trigonal Cd2MgSe2Te in P3m1 by HSE06 hybrid DFT -> calculated Eg 1.63 eV
hexagonal TiAlB4 in P6/mmm, +3% equibiaxial strain in (11-20), other strain components zero by r2SCAN meta-GGA -> calculated Eg 0.00 eV
Y2Ag2Ga3 in C2/m by DFT (PBEsol) -> calculated Eg 0.00 eV
triclinic Hg2TeS in P1 by GW (G₀W₀@r2SCAN) -> calculated Eg 1.30 eV
hexagonal Mn3N in P6_322, -0.8% isotropic strain within the (10-10) plane by r2SCAN meta-GGA -> calculated Eg 0.00 eV
W2Pt4Ni3 in C2/m, -1.2% uniaxial strain along [100] by HISS -> calculated Eg 0.00 eV
rhombohedral In3Al2P5 in R3m, -3% isotropic strain within the (11-20) plane by HSE06 hybrid DFT -> calculated Eg 1.42 eV; vs experimental value: In3Al2P5 (alloy, P63mc): band gap 2.23 eV (nanostructure, 300 K, photoluminescence)
tetragonal ZrNiAuSi2 in I-4m2 by r2SCAN+rVV10 -> calculated Eg 0.00 eV
monoclinic SnGe2SeTe2 in Cm by DFT-LDA -> calculated Eg 0.28 eV
tetragonal Fe5PtPd3Ni in P4mm, -1.5% equibiaxial strain in (100), other strain components zero by DFT (PBEsol) -> calculated Eg 0.00 eV
tetragonal Pt4S in P-42_1c by HSE06 hybrid DFT -> calculated Eg 0.00 eV
orthorhombic Fe4O5 in Cmcm by HSE06 hybrid DFT (remark: not the ground state) -> calculated Eg 0.00 eV
tetragonal In3GaAs4 in I4/mmm by HSE06 hybrid DFT -> calculated Eg 0.00 eV; vs experimental value: In0.75Ga0.25As (alloy, F-43m): band gap 0.57 eV (12 K, band-to-band photoluminescence peak)
cubic Sr2HgSn in Pm-3m by HSE06 hybrid DFT -> calculated Eg 0.00 eV
rhombohedral MgLa4Ag2Zn in R-3m, -0.5% uniaxial deformation along [0001] by v2-sregTM -> calculated Eg 0.00 eV
orthorhombic Sc6S2OSe6 in Imm2, -2.4% isotropic strain within the (001) plane by HSE06 hybrid DFT -> calculated Eg 3.30 eV
SnZnSSe in P3m1, +3% biaxial strain in the (0001) plane, other dimensions held by GW (G₀W₀@PBEsol) -> calculated Eg 1.22 eV
monoclinic La4PdO7 in C2/m by DFT (PBEsol) -> calculated Eg 0.30 eV
trigonal Sn6SSe4Te in P3m1, using the Ge6SSe4Te cell parameters by r2SCAN meta-GGA -> calculated Eg 0.00 eV
monoclinic IrSnSe4 in P2/m by rVV10 -> calculated Eg 0.00 eV
cubic RbVBr6 in F-43m, uniaxial strain ∥ [001]: +4.5%, transverse dimensions constant by GLLB-SC -> calculated Eg 1.01 eV
tetragonal Ti5Mo4Ir in P4/mmm by AM05 -> calculated Eg 0.00 eV
triclinic C14H16Cl2N2O6 in P-1 by DD-RSH-CAM -> calculated Eg 4.30 eV
monoclinic C6H4Br2O2Se in Pc, 2 GPa by DD-r2SCANH -> calculated Eg 4.98 eV